First-principles data

When cubic FeNi (No. 221) is calculated with PBE, the heat of formation is 0.08 eV/atom.
We ran PET-MAD-S 1.6+D3(BJ) (machine-learned potential) on Ruddlesden-Popper Sr2TiO4 (under biaxial strain of +0.75% in the (100) plane) (remark: without LO-TO splitting) and found that its ω_max(Γ) is 560 1/cm. In the lab, unstrained Sr2TiO4 (I4/mmm) shows a highest zone-centre phonon of 578 cm⁻¹ (powder, Raman).
When orthorhombic AuCu3Sn4 (No. 51) is calculated with PET-MAD-S 1.6 (machine-learned potential), the lowest zone-center optical phonon frequency (negative if imaginary) is 25.89 1/cm.
When tetragonal CaPbTi2O6 (No. 99) (uniaxial strain ∥ [110]: +1.5%) is calculated with HSE06, the theoretical smallest direct gap is 3.937 eV.
When wurtzite MgO (P63mc) is calculated with HSE06, the theoretical smallest direct gap is 4.997 eV. In experiments on MgO (rock-salt, Fm-3m), the band gap is 7.8 eV (approximate).
When tetragonal InLiSe (No. 123) is calculated with PBE, the density ρ is 4.284 g/cm3, the mean nearest-neighbour distance is 2.690 Å, the unit-cell parameter a is 3.748 Å, the c is 5.538 Å and the ⟨dNN⟩ (Se site, 6-fold coordination) is 2.690 Å.
When cubic BiSb (No. 225) is calculated with rSCAN, the atomic volume is 32.3 Å³/atom.
When tetragonal InZnBiS4 (No. 82) (pressure: 0.5 GPa) is calculated with PET-MAD-S 1.6 (machine-learned potential), the atomic volume is 26.0 Å³/atom.
When orthorhombic Zr3SiO8 (No. 25) (same cell size and shape as Zr3TiO8) is calculated with revPBE, the theoretical smallest direct gap is 2.304 eV.
We ran PBE on orthorhombic ZrNi2Cu5Al5 (No. 44) and found that its atomic volume is 13.7 Å³/atom.
We ran PBE+D3(BJ) on GaBNSb (P-6m2) and found that its elastic constant C44 is 4.48 GPa and its isotropic Poisson ratio (VRH) is 0.292.
We ran PET-OMat-S (machine-learned potential) on orthorhombic ordered Ta0.25Nb0.75N (No. 25) (under biaxial strain of +3% in the (001) plane) and found that its lowest zone-center optical phonon frequency (negative if imaginary) is 154.9 1/cm.
When CoTiF6 (Fm-3m) (-3% biaxial strain in the (001) plane) is calculated with HSE06 (remark: not the ground state), the theoretical band-gap energy is 3.03 eV.
We ran PET-MAD-S 1.6 (machine-learned potential) on FeAs2 (Pnnm) and found that its atomic volume is 15.0 Å³/atom. Experimentally, FeAs2 (Pnnm) has a volume of 15.23 Å³/atom (diffraction).
We ran PET-OMAD-S (machine-learned potential) on TiSnS4 (I-4) (+1.5% uniaxial strain along [001]) and found that its atomic volume is 25.6 Å³/atom.
When tetragonal GeS2 (No. 122) (under biaxial strain of -0.5% in the (110) plane) is calculated with PET-OMAD-S (machine-learned potential), the atomic volume is 23.3 Å³/atom. Experiment gives unstrained GeS2 (I-42d) a volume of 22.88 Å³/atom (diffraction).